First-principles data

ordered Sc0.125Ga0.875N [Cm], Ge at the Ga position (Ge_{Ga}) by a hydrogen-like model (on r²SCAN's band mass) (remark: a hydrogen-like estimate) -> donor level below the CBM (HSE06) 0.03 eV, HSE06 energy separation between the deepest defect level and the nearest band edge 0.03 eV
α-Zr [P63/mmc], (11-21) surface by DFT-r2SCAN -> electron work function 3.34 eV [observed: Zr (P63/mmc): work function 4.05 eV (photoelectric measurement)]
La-Ti-Ir compound LaTi2Ir2 [I4/mmm] by DFT-r2SCAN -> net magnetization 0.00 μB per atom
Sc5HfN6 [C2/m], (10-1) surface by DFT-r2SCAN -> E_surf 1.46 J m⁻²
Ta3Ga2 [P4/mbm] by DFT-r2SCAN -> volume per atom 16.4 A^3/atom
Ti5TaC3 [P-3m1] by DFT-r2SCAN -> shear modulus 67 GPa, elastic modulus 175 GPa
ordered Mg0.5Cd0.5Se0.5S0.5 [Pca2_1] by DFT-r2SCAN -> volume per atom 25.6 A^3/atom
copper cadmium tin telluride Cu2CdSnTe4 [I-42m] by r²SCAN+rVV10 -> calculated direct band gap 0.19 eV
molybdenum silicide Mo2Si [I4/mcm], N at an interstitial site (N_{i}) by DFT-r2SCAN -> N–host binding energy for a single guest atom -0.63 eV, effective volume of one added nitrogen atom 9.6 Å³, change in total magnetization of the cell upon insertion of one N atom 0.00 μB
chalcopyrite CdGeP2 by TASK -> calculated bandgap 1.84 eV [observed: band gap 1.8 eV]
Sc2ZrCo [Pnma] by DFT-PBEsol -> volume per atom 19.4 A^3/atom
Mn-Co-Ga compound MnCo3Ga4 [P4/mmm] by DFT-r2SCAN -> shear modulus 73 GPa, elastic modulus 187 GPa
Sc2Se3 [Fddd] by DFT-r2SCAN -> volume per atom 24.2 A^3/atom
barium bismuth sulfide Ba8Bi5S [I-4] by r²SCAN+rVV10 (remark: with most of the surface rearranged) -> elongation ratio of the Wulff shape 1, flatness of the equilibrium crystal shape 1.02, surface area fraction of the dominant form on the equilibrium crystal shape 20 %, Wulff-averaged surface energy 0.57 J m⁻², formation energy E_f of 5 nm NPs -1.157 eV/atom, sphericity Ψ of the equilibrium particle shape 0.97
Sr3(BO3)As [P6_3/mmc] by r²SCAN+rVV10 -> crystallographic density D_x 4.25 g/cm3, signed distance to the hull of all other phases (positive above) -49 meV/atom, cohesive energy 5.61 eV/atom
indium molybdenum oxide InMo4O6 [P4/mbm] by DFT-HSE06 -> volume per atom 12.1 A^3/atom